* triclinic MgZnSi2Sb3P (space group P1, triclinic): DFT (r2SCAN) wavenumber of the lowest-lying optical phonon at the Brillouin zone centre (negative if imaginary) 62.96 cm-1
* monoclinic MgZnSn2Se3Te (space group Cm, monoclinic): MACE-MPA-0 (machine-learned potential) G_Hill 12.29 GPa, Young's modulus (Voigt–Reuss–Hill average) 31.26 GPa, Γ-point frequency of the computational cell's topmost phonon branch 231.3 cm-1, polycrystalline Poisson's ratio ν (Hill average) 0.272, isotropic aggregate VP 2.801 km s⁻¹, vt (polycrystal) 1.569 km s⁻¹
* trigonal Pd4CuIn (space group P3m1, trigonal): SevenNet-0 (machine-learned potential) C44 42.82 GPa, polycrystalline Poisson's ratio ν (Hill average) 0.374, isotropic aggregate VP 4.119 km s⁻¹, vt (polycrystal) 1.845 km s⁻¹, elastic-constant Debye temperature TD 246.6 K
* CaAl2Te4 (space group P4/nbm): DFT-PBEsol E_f -0.76 eV per atom
* tetragonal YbLuCo4 (space group I-4m2, tetragonal): hybrid DFT (HSE06) mean density of states in a window of roughly ±0.4 eV centred on EF 0.306 states/eV per atom, spin polarization near the Fermi level -23.26 %, maximum site-projected spin moment 1.812 μB
* hexagonal SrAl2O4 (space group P6322, hexagonal): rigid-ion Morse (force field) atomic volume 14.0 Å^3/atom [lab value: SrAl2O4 (P21): volume = 13.71 Å³/atom (diffraction)]
* triclinic ordered Ag2Te0.75Se0.25 (space group P1, triclinic): DFT-PBEsol atomic volume 21.4 Å^3/atom
* orthorhombic BaAl2S2Se2 (space group Cccm, orthorhombic): HSE06+BSE refractive index at 589 nm including excitonic effects 2.333
* Mg2B (space group P-3m1): r²SCAN+SOC E_f -0.07 eV per atom
* tetragonal CaYTiPt2 (space group I-4m2, tetragonal): hybrid DFT (HSE06) computed band-gap energy 0.00 eV
* cubic ScYIr4 (space group F-43m, cubic): PET-MAD-S 1.6 (machine-learned potential) compression modulus 182 GPa
* PbTe (space group P63/mmc): DFT-PBEsol compression modulus 43 GPa [lab value: PbTe (Fm-3m): bulk modulus = 39.8 GPa]
* hexagonal diamond Si (space group P63/mmc), +2% biaxial strain in the (11-20) plane, other dimensions held: GW (G₀W₀@r²SCAN) computed band-gap energy 0.99 eV [lab value: unstrained Si (4-layer polytype, P63/mmc): band gap = 1.2 eV (optical transmission)]
* MoAl2 (space group Cmmm): hybrid DFT (HSE06) E_f -0.20 eV per atom
* tetragonal YSi2NbO8 (space group I-4, tetragonal): DFT (r2SCAN) theoretical density 5.077 g/cm^3, mean nearest-neighbor separation 1.733 Å, a-axis lattice constant 4.734 Å, lattice parameter c 10.68 Å, mean distance between the yttrium site and the 8 closest atoms 2.311 Å
* tetragonal YAuCu (space group I4mm, tetragonal): DFT-PBEsol orientationally averaged ρλ figure of merit 14.68 10⁻¹⁶ Ω m², basal-plane ρλ 14.37 10⁻¹⁶ Ω m², ρ0λ along c 15.34 10⁻¹⁶ Ω m², polycrystalline Poisson's ratio ν (Hill average) 0.364, isotropic aggregate VP 3.744 km s⁻¹, vt (polycrystal) 1.729 km s⁻¹
* tetragonal Ti4WIn3 (space group P4/mmm, tetragonal): DFT (r2SCAN) atomic volume 18.3 Å^3/atom
* rhombohedral ordered AlP0.5Sb0.5 (space group R3m, rhombohedral), -4.5% biaxial strain parallel to (10-10), zero out-of-plane strain: MS1 strain energy 58.62 meV per atom, half-trace of the in-plane stress tensor (compression negative) -9.094 GPa
* rhombohedral CdZn2In2O6 (space group R3m, rhombohedral): hybrid DFT (HSE06) computed band-gap energy 2.07 eV
* cubic ZrFeCo4 (space group F-43m, cubic): DFT (r2SCAN) E_f -0.17 eV per atom
* tetragonal In4BAs5 (space group I-4, tetragonal): DFT-PBEsol G_Hill 34.16 GPa, Young's modulus (Voigt–Reuss–Hill average) 87.23 GPa, C11 102.0 GPa, C12 41.73 GPa, C13 49.85 GPa, C33 99.06 GPa
* cubic V4Co4SiGe3 (space group P-43m, cubic), P = 8 GPa: hybrid DFT (HSE06) (remark: without LO-TO splitting) highest-frequency Γ mode without LO–TO splitting 419 cm-1
* alpha-Si3N4 (space group P31c, trigonal), [0001]–[11-20] shear strain: +2.25%: DFT (r2SCAN) computed minimum vertical band gap 5.350 eV [lab value: unstrained Si3N4 (P31c): optical gap = 5.6 eV (powder, diffuse reflectance edge)]
* monoclinic W2GaC (space group Cm, monoclinic): r²SCAN+SOC atomic volume 13.0 Å^3/atom
* rhombohedral Nb2Mo3 (space group R-3m, rhombohedral), P = 6 GPa: DFT (r2SCAN) (remark: without LO-TO splitting) highest-frequency Γ mode without LO–TO splitting 256 cm-1
* trigonal Hf2SiN4 (space group P-3m1, trigonal): DFT (r2SCAN) theoretical density 7.815 g/cm^3, mean nearest-neighbor separation 1.878 Å, a-axis lattice constant 3.523 Å, lattice parameter c 8.720 Å, mean distance between the silicon site and the 2 closest atoms 1.597 Å
* trigonal SnZnTe2 (space group P3m1, trigonal): DFT (LDA) atomic volume 31.2 Å^3/atom
* CaCu5Si (space group P4/mmm): HSE12s mean density of states in a window of roughly ±0.2 eV centred on EF 0.261 states/eV per atom
* Bi2Sc2STe5 (space group R3m): rVV10 (remark: without LO-TO splitting) highest-frequency Γ mode without LO–TO splitting 231 cm-1
* Si5C2Ge3 (space group R3m): optPBE-vdW atomic volume 17.2 Å^3/atom
* Ag5Al (space group P4/mmm), +1.5% uniaxial strain along [100], other dimensions held: hybrid DFT (HSE06) (remark: without LO-TO splitting) highest-frequency Γ mode without LO–TO splitting 222 cm-1
* tetragonal Ba3LaO4 (space group I4/mmm, tetragonal): DFT (r2SCAN) mean density of states in a window of roughly ±0.2 eV centred on EF 0.234 states/eV per atom